Calculations on Pd2PSb2I (space group P21, monoclinic) (with the lattice vectors of Pd2PSb2Br) with DFT (r2SCAN) yield a mean nearest-neighbour (NN) spacing of 2.567 Å and an average distance from the I site to its 4 nearest neighbors of 2.822 Å.
With DFT-PBEsol, we obtain for Hf2Mo3C5 (hafnium molybdenum carbide) (space group R-3m, rhombohedral) a unit-cell edge length a of 3.119 Å, a c lattice constant of 38.70 Å, a ρ of 10.77 g/cm3, a mean nearest-neighbour (NN) spacing of 2.197 Å, a shortest C–X distance (X in the first shell) of 2.174 Å and a longest C bond length in the first coordination shell of 2.259 Å.
Calculations on NdGeSi (space group Imma) (-1.5% biaxial strain in the (001) plane) with PET-OMat-S (machine-learned potential) (remark: doubtful: it relaxed to a cell whose proportions differ from the given one's by over 8%) yield a strain energy Es of 2.519 meV per atom and an average in-plane stress (tensile positive) of -1.337 GPa.
With DFT-PBE, we obtain for dicobalt carbide (space group Pnnm, orthorhombic) a unit-cell edge length a of 4.359 Å, a lattice parameter b of 4.362 Å, a c lattice constant of 2.873 Å, a ρ of 7.896 g/cm3, a mean nearest-neighbour (NN) spacing of 1.898 Å and a shortest C–X distance (X in the first shell) of 1.898 Å. In the lab, it shows a = 4.371, b = 4.447, c = 2.897 Å (diffraction, on the paper's own axes) and a density of 7.76 g/cm³.
Calculations on Rb6V2O7 (rubidium vanadium oxide) (space group P21/c, monoclinic) with DFT (r2SCAN) yield a net magnetization of 0.00 Bohr magnetons per atom.
With DFT-PBEsol, we obtain for W2Mn3Si (tungsten manganese silicide) (space group P63/mmc, hexagonal) (ε_[0001] = -1.2%, uniaxial) a ⟨ε⊥⟩ of 0.317 %.
With DFT-PBEsol, we obtain for rock-salt ScN (space group Fm-3m) a volume of 11.2 Å³ per atom. When ScN (Fm-3m) is measured, the volume is 11.46 Å³/atom (diffraction).
With DFT-PBEsol, we obtain for ScInN2 (scandium indium nitride) (space group P3m1, trigonal) a static εr of 13.0.